Simulation summary

MnSb2VO6 (space group C2/c) | PBE+U | a-axis length 9.405 angstrom | unit cell dimension b 5.950 angstrom | unit-cell edge length c 10.21 angstrom | ∠(a, c) of the conventional cell 106.4 deg
ordered W$_{0.5}$Mo$_{0.5}$O$_{3}$ (space group Amm2), +3% biaxial strain parallel to (001) | rev-vdW-DF2 | a-axis length 3.876 angstrom | unit cell dimension b 3.891 angstrom | unit-cell edge length c 13.85 angstrom | density 5.974 g/cm³ | average nearest-neighbor distance ⟨d$_{NN}$⟩ 1.834 angstrom | shortest W–neighbor distance in the first coordination shell 1.712 angstrom
Al$_{4}$Ni$_{3}$Pt (space group R3), uniaxial strain ∥ [0001]: +1% | DFT-PBEsol | a-axis length 6.562 angstrom | unit-cell edge length c 8.187 angstrom | density 7.818 g/cm³ | average nearest-neighbor distance ⟨d$_{NN}$⟩ 2.422 angstrom | shortest Ni–neighbor distance in the first coordination shell 2.411 angstrom | distance from nickel to the furthest atom in its first coordination sphere 2.916 angstrom
NbWTi2O8 (space group Immm), +1.5% uniaxial strain along [100] | DFT (r2SCAN) | a-axis length 5.927 angstrom | unit cell dimension b 6.601 angstrom | unit-cell edge length c 6.782 angstrom | density 6.264 g/cm³ | average nearest-neighbor distance ⟨d$_{NN}$⟩ 1.979 angstrom | shortest Ti–neighbor distance in the first coordination shell 1.970 angstrom
W$_{3}$TaC$_{2}$N$_{2}$ (space group Pmm2), -1% biaxial strain parallel to (001) | DFT-PBEsol | a-axis length 2.877 angstrom | unit cell dimension b 5.606 angstrom | unit-cell edge length c 5.052 angstrom | density 15.99 g/cm³ | average nearest-neighbor distance ⟨d$_{NN}$⟩ 2.173 angstrom | shortest N–neighbor distance in the first coordination shell 2.169 angstrom
Al$_{2}$GaYN$_{4}$ (space group C2/m), uniaxial strain ∥ [100]: +0.5% | DFT (r2SCAN) | a-axis length 10.24 angstrom | unit cell dimension b 3.058 angstrom | unit-cell edge length c 5.313 angstrom | density 5.442 g/cm³ | average nearest-neighbor distance ⟨d$_{NN}$⟩ 2.052 angstrom | shortest Al–neighbor distance in the first coordination shell 1.970 angstrom
GaInAsSb (space group P3m1) | DFT (LDA) | a-axis length 4.261 angstrom | unit-cell edge length c 7.028 angstrom | density 5.728 g/cm³ | average nearest-neighbor distance ⟨d$_{NN}$⟩ 2.530 angstrom
CrNdGe$_{3}$ (space group P6$_{3}$/mmc) | DFT-PBE | a-axis length 6.159 angstrom | unit-cell edge length c 5.730 angstrom [measured: a = 6.126, c = 5.691 Å (295 K, diffraction)]
CoOsSb$_{4}$ (space group P2/m), +2% biaxial strain parallel to (001) | DFT (LDA) | a-axis length 5.856 angstrom | unit cell dimension b 3.307 angstrom | unit-cell edge length c 6.434 angstrom | density 9.809 g/cm³ | average nearest-neighbor distance ⟨d$_{NN}$⟩ 2.539 angstrom | shortest Sb–neighbor distance in the first coordination shell 2.500 angstrom
ferberite (FeWO4) (space group P2/c), no spin | DFT-PBE | a-axis length 4.431 angstrom | unit cell dimension b 5.589 angstrom | unit-cell edge length c 4.944 angstrom | density 8.239 g/cm³ | average nearest-neighbor distance ⟨d$_{NN}$⟩ 1.911 angstrom [measured: FeWO4 (P2/c): a = 4.742, b = 5.716, c = 4.971 Å (single crystal, 300 K, single-crystal XRD, on the paper's own axes); FeWO4 (monoclinic, P2/c): density = 7.647 g/cm³ (X-ray)]
ordered NiCl$_{1.5}$Br$_{0.5}$ (space group C2/m) | rev-vdW-DF2 | a-axis length 12.10 angstrom | unit cell dimension b 6.994 angstrom | unit-cell edge length c 6.117 angstrom | density 4.090 g/cm³ | average nearest-neighbor distance ⟨d$_{NN}$⟩ 2.408 angstrom | ∠(a, c) of the conventional cell 107.7 deg
Nb$_{2}$ScYO$_{8}$ (space group P1) | DFT-PBE | a-axis length 5.145 angstrom | unit cell dimension b 5.150 angstrom | unit-cell edge length c 5.379 angstrom | density 5.275 g/cm³ | average nearest-neighbor distance ⟨d$_{NN}$⟩ 2.014 angstrom | shortest Y–neighbor distance in the first coordination shell 2.202 angstrom
Mo$_{2}$WNbSe$_{8}$ (space group P3m1), pressure: 4 GPa | PBE+D3(BJ) | a-axis length 3.266 angstrom | unit-cell edge length c 24.44 angstrom | density 8.091 g/cm³ | average nearest-neighbor distance ⟨d$_{NN}$⟩ 2.527 angstrom | shortest Se–neighbor distance in the first coordination shell 2.515 angstrom | distance from selenium to the furthest atom in its first coordination sphere 2.554 angstrom
Sn$_{8}$CuAu (space group C222) | DFT-PBE (remark: doubtful: the k-mesh, or the interpolation on it, may be too coarse) | a-axis length 6.655 angstrom | unit cell dimension b 11.72 angstrom
Co$_{4}$Fe$_{8}$Dy (space group I4/mmm) | DFT-PBE | a-axis length 8.395 angstrom | unit-cell edge length c 4.660 angstrom
Al$_{2}$LuLaO$_{6}$ (space group I$\bar{4}$2m) | DFT (r2SCAN) | a-axis length 5.257 angstrom | unit-cell edge length c 7.528 angstrom | density 7.405 g/cm³ | average nearest-neighbor distance ⟨d$_{NN}$⟩ 1.991 angstrom | shortest La–neighbor distance in the first coordination shell 2.481 angstrom | distance from lanthanum to the furthest atom in its first coordination sphere 2.859 angstrom